Simulation summary

According to GGA-PBEsol, Nb3Sb (space group Pm-3n) has a ν (Hill average) of 0.292, a polycrystalline P-wave velocity of 5.780 km s⁻¹, a polycrystalline transverse sound velocity of 3.131 km s⁻¹ and a θ_D from the mean sound velocity of 397.4 K. In experiments on Nb3Sb (Pm-3n), the Debye temperature is 345 K (by calorimetry).
According to GGA-PBEsol, NaAgF6 (space group R-3) (remark: doubtful: two programs disagree under PBEsol) has a ν (Hill average) of 0.244 and a polycrystalline P-wave velocity of 2.398 km s⁻¹.
At the HSE level, LaPt4Pd (space group F-43m) shows a ν (Hill average) of 0.325, a polycrystalline P-wave velocity of 4.141 km s⁻¹, a polycrystalline transverse sound velocity of 2.107 km s⁻¹ and a θ_D from the mean sound velocity of 267.8 K.
At the r²SCAN level, RbPN2 (space group Fd-3m) shows a ν (Hill average) of 0.218, a polycrystalline P-wave velocity of 8.822 km s⁻¹, a polycrystalline transverse sound velocity of 5.296 km s⁻¹ and a θ_D from the mean sound velocity of 741.4 K.
According to GGA-PBEsol, NaBaBi (space group F-43m) has a ν (Hill average) of 0.317, a polycrystalline P-wave velocity of 2.625 km s⁻¹, a polycrystalline transverse sound velocity of 1.359 km s⁻¹ and a θ_D from the mean sound velocity of 130.6 K.
According to GGA-PBEsol, TaSi (space group P213) has a ν (Hill average) of 0.281, a polycrystalline P-wave velocity of 5.581 km s⁻¹, a polycrystalline transverse sound velocity of 3.082 km s⁻¹ and a θ_D from the mean sound velocity of 409.1 K.
According to GGA-PBEsol, CdAu2Sn (space group Pm) has a ν (Hill average) of 0.395, a polycrystalline P-wave velocity of 3.074 km s⁻¹, a polycrystalline transverse sound velocity of 1.280 km s⁻¹ and a θ_D from the mean sound velocity of 158.1 K.
At the GGA-PBEsol level, TaNbCN (space group Pmm2) shows a ν (Hill average) of 0.247, a polycrystalline P-wave velocity of 7.144 km s⁻¹, a polycrystalline transverse sound velocity of 4.142 km s⁻¹ and a θ_D from the mean sound velocity of 616.3 K.